B2 S6 Te3 (R-3c) | r²SCAN | density 2.96 g/cm³ | energy above competing phases 135 meV/atom | cohesive energy 3.47 eV/atom
N1 Zr1 (P63/mmc), spin-restricted | r²SCAN | volume 14.1 Å³ per atom [measured: N1 Zr1 (Fm-3m): volume 11.99 Å³/atom (diffraction)]